Calculated properties

| compound | symmetry | system | functional | remark | result | experiment |
|---|---|---|---|---|---|---|
| cubic perovskite SrRuO3 | - | under an applied pressure of 5 GPa | GGA-PBEsol | - | mean density of states in a window of roughly ±0.2 eV centred on EF 0.604 states/eV per atom; spin polarization near the Fermi level 8.67 %; largest local magnetic moment (spin contribution) 0.676 μB | SrRuO3 (Pnma) at ambient pressure: ordered moment 1.4 μB (for Ru, neutron powder diffraction) |
| TiNb2N3 | I4/mmm, No. 139 | uniaxially strained by -2% along [110] | GGA-PBE | - | mean atomic volume 10.3 Å³ per atom | - |
| Al2Cu | I4/mmm, No. 139 | under an applied pressure of 9 GPa | EAM (force field) | - | mean atomic volume 12.8 Å³ per atom | Al2Cu (I4/mcm) at ambient pressure: volume 14.96 Å³/atom (diffraction) |
| La5YO9 | Cm, No. 8 | - | PBEsol0 | - | calculated lowest direct bandgap 6.099 eV | - |
| TaSi4C3Ge2 | P3m1, No. 156 | - | GGA-PBE | - | mean density of states in a window of roughly ±0.2 eV centred on EF 0.300 states/eV per atom | - |
| AlWN2 | P-3m1 | - | PET-OMat-S (machine-learned potential) | - | mean atomic volume 9.4 Å³ per atom | - |
| In2GaB2P5 | R3m | - | GGA-PBEsol | - | formation energy from the elements 0.04 eV atom⁻¹ | - |
| Cd3BiAs | Cmme, No. 67 | - | GGA-PBEsol | - | mean atomic volume 27.4 Å³ per atom | - |
| Be2YN2Cl | P-6m2, No. 187 | biaxial ε∥ = -1.6%, (0001) plane | GGA-PBE | - | strain energy 7.035 meV atom⁻¹; average in-plane stress (tensile positive) -5.721 GPa | - |
| ordered ZnS0.5Se0.5 | P-4m2, No. 115 | - | GGA-PBE | - | modulus of rigidity (Hill average) 29.97 GPa; VRH Young's modulus 77.72 GPa; C11 112.3 GPa; C12 28.98 GPa; C13 50.96 GPa | - |
| Sr2PNbO6 | P4/mmm | - | SevenNet-l3i5 (machine-learned potential) | - | C44 64.95 GPa | - |
| InBAl2Sb4 | Pm, No. 6 | - | DFT-LDA | - | formation energy from the elements 0.12 eV atom⁻¹ | - |
| Li2NCl | P-6m2, No. 187 | - | PET-MAD-S 1.6 (machine-learned potential) | - | lowest optical-branch frequency at the BZ center (negative for an imaginary mode) 49.65 cm^-1 | - |
| Mg2PdZn | P4/mmm, No. 123 | uniaxially strained by -3% along [110] | GGA-PBE | without LO-TO splitting | top zone-centre optical mode 280 cm^-1 | - |
| Mn2NiS2Se | P3m1, No. 156 | biaxial ε∥ = +1%, (11-20) plane | PET-OMat-S (machine-learned potential) | - | strain energy 1.148 meV atom⁻¹; average in-plane stress (tensile positive) 1.205 GPa | - |
| InSc2AlN4 | P2/m, No. 10 | - | PET-OMAD-S (machine-learned potential) | - | lowest optical-branch frequency at the BZ center (negative for an imaginary mode) 152.9 cm^-1 | - |